First-principles data

r²SCAN predicts that InAlSiO5 (Pnma) has an incompressibility of 123 GPa.

r²SCAN gives RhTaO4 (No. 35) an incompressibility of 251 GPa.

r²SCAN gives Nb4Al4Si4C11 (P3m1) an incompressibility of 229 GPa.

r²SCAN predicts that MnIr2Al4 (No. 166) has an incompressibility of 168 GPa.

LDA gives CoIr2 (No. 194) an incompressibility of 349 GPa.

r2SCAN+rVV10 gives ordered InSe0.5S0.5 (No. 186) an incompressibility of 30 GPa.

r2SCAN+rVV10 predicts that Mg2SiSe4 (No. 82) has an incompressibility of 38 GPa.

r²SCAN gives Ti2VN3 (No. 71) an incompressibility of 280 GPa.

r²SCAN gives Ir3Pt5P3 (No. 160) an incompressibility of 245 GPa.

r²SCAN predicts that ordered PtGe0.5Si0.5 (No. 31) has an incompressibility of 173 GPa.

r²SCAN predicts that La3SbN (No. 221) has an incompressibility of 78 GPa.

r²SCAN predicts that RbW2O6 (No. 51) has an incompressibility of 155 GPa.

r²SCAN predicts that Nd2ThPt2 (No. 148) has an incompressibility of 80 GPa.

r2SCAN+U gives Ac2Zn2O5 (No. 62) an incompressibility of 133 GPa.

r2SCAN+U+rVV10 gives Ni3(Se2O7)(SeO4)2 (No. 15) an incompressibility of 62 GPa.

r²SCAN gives Tl2Ba3Mo3Re2O20 (I41/a) an incompressibility of 43 GPa.

r2SCAN+rVV10 gives Li4Ho3ScTe8 (R-3m) an incompressibility of 38 GPa.

r2SCAN+U gives NiS2O7 (P21/c) an incompressibility of 24 GPa.

r2SCAN+rVV10 gives Ba2Mg2Sb2Te (No. 166) an incompressibility of 38 GPa.

r²SCAN predicts that PdPt4Au (No. 12) has an incompressibility of 223 GPa.

r2SCAN+rVV10 predicts that TlPa3O8 (No. 166) has an incompressibility of 89 GPa.

r²SCAN gives Ba4Sr4Y4Al3SiO17N2F (No. 1) an incompressibility of 113 GPa.

r²SCAN predicts that Tl4In2Cr3Hf3Se16 (No. 3) has an incompressibility of 33 GPa.

r²SCAN gives BaRuO3 (No. 31) an incompressibility of 79 GPa.

r²SCAN gives USbSe (P4/nmm) an incompressibility of 69 GPa.

r²SCAN gives Sm2O3 (P-3m1) an incompressibility of 144 GPa. When Sm2O3 (C2/m) is measured, the bulk modulus is 153 GPa (powder, pressure-volume equation of state).

r²SCAN gives Nd2IrAg (No. 11) an incompressibility of 77 GPa.

r²SCAN predicts that Ni2SiP5 (No. 12) has an incompressibility of 132 GPa.

r2SCAN+rVV10 predicts that Ba6Ga2TeO12 (No. 69) has an incompressibility of 91 GPa.

r²SCAN gives Fe2Co13 (No. 2) an incompressibility of 205 GPa.

r²SCAN predicts that Be2AlCN (No. 185) has an incompressibility of 178 GPa.

r²SCAN gives BaSc4SnSbTe4 (No. 10) an incompressibility of 40 GPa.